| formula | symmetry | case | method | remark | result | experimental value |
|---|---|---|---|---|---|---|
| hexagonal GaBNSb | P-6m2 | - | r²SCAN+D3(BJ) | doubtful | c 7.233 Å | - |
| tetragonal Mg2ZnO3 | I4/mmm | uniaxial [100] strain of -0.8% | PBEsol | - | c 12.71 Å; theoretical density 4.748 g/cm^3; ⟨d_NN⟩ 2.108 Å; minimum distance from O to its nearest neighbors 2.105 Å; maximum first-shell bond length around oxygen 2.139 Å; average strain perpendicular to the loading direction 0.185 % | - |
| rhombohedral Tl3SbS3 | R3m | uniaxial [11-20] strain of +2.25% | PBEsol | - | c 7.300 Å; theoretical density 7.309 g/cm^3; ⟨d_NN⟩ 2.685 Å; minimum distance from Sb to its nearest neighbors 2.454 Å; maximum first-shell bond length around antimony 2.458 Å; average strain perpendicular to the loading direction -0.646 % | unstrained Tl3SbS3 (R3m): a = 9.519, c = 7.364 Å (diffraction) |
| Ba2TiSnO6 | P4/mmm | -1.6% biaxial strain in the (100) plane | PBE | - | c 8.066 Å; theoretical density 6.548 g/cm^3; ⟨d_NN⟩ 2.170 Å; minimum distance from Ba to its nearest neighbors 2.817 Å; maximum first-shell bond length around barium 2.942 Å; out-of-plane strain ε_⊥ for the (100) orientation 1.159 % | - |
| hexagonal HfNb3N4 | P-6m2 | ε_biax = -2.25% in the (10-10) plane | PBEsol | - | c 10.75 Å; theoretical density 10.34 g/cm^3; ⟨d_NN⟩ 2.163 Å; minimum distance from Hf to its nearest neighbors 2.199 Å; maximum first-shell bond length around hafnium 2.217 Å; out-of-plane strain ε_⊥ for the (10-10) orientation 1.441 % | - |
| monoclinic NbVO5 | Cm | ε_biax = +2.4% in the (010) plane | PBEsol | doubtful | c 4.106 Å | - |
| trigonal Ge5Si7 | P3m1 | ε_biax = -1% in the (10-10) plane | PBE | - | c 19.28 Å; theoretical density 3.625 g/cm^3; ⟨d_NN⟩ 2.386 Å; minimum distance from Si to its nearest neighbors 2.363 Å; maximum first-shell bond length around silicon 2.418 Å; out-of-plane strain ε_⊥ for the (10-10) orientation 0.423 % | - |
| trigonal Co2AuCu3Sn6 | P312 | uniaxial [11-20] strain of +3.6% | PBEsol | - | c 5.102 Å; theoretical density 9.124 g/cm^3; ⟨d_NN⟩ 2.562 Å; minimum distance from Co to its nearest neighbors 2.551 Å; maximum first-shell bond length around cobalt 2.660 Å; average strain perpendicular to the loading direction -1.216 % | - |
| tetragonal Fe6Ga2C | P4/mmm | ε_biax = -3.6% in the (100) plane | PBEsol | - | c 6.744 Å; theoretical density 8.551 g/cm^3; ⟨d_NN⟩ 2.115 Å; minimum distance from Ga to its nearest neighbors 2.469 Å; maximum first-shell bond length around gallium 2.655 Å; out-of-plane strain ε_⊥ for the (100) orientation 2.845 % | - |
| tetragonal Sr2IrVO6 | I4/m | ε_biax = +3% in the (110) plane | r2SCAN | - | c 8.085 Å; theoretical density 6.969 g/cm^3; ⟨d_NN⟩ 2.053 Å; minimum distance from Ir to its nearest neighbors 1.997 Å; maximum first-shell bond length around iridium 2.079 Å; out-of-plane strain ε_⊥ for the (110) orientation -2.194 % | - |
| rhombohedral Au5Bi | R32 | - | PBE | doubtful | c 13.89 Å; minimum distance from Au to its nearest neighbors 2.888 Å; maximum first-shell bond length around gold 3.307 Å | - |
| W2CuAl5 | P4/mmm | +1.6% uniaxial strain along [100] | r2SCAN | - | c 8.167 Å; theoretical density 8.079 g/cm^3; ⟨d_NN⟩ 2.669 Å; minimum distance from Cu to its nearest neighbors 2.669 Å; maximum first-shell bond length around copper 2.732 Å; average strain perpendicular to the loading direction -0.486 % | - |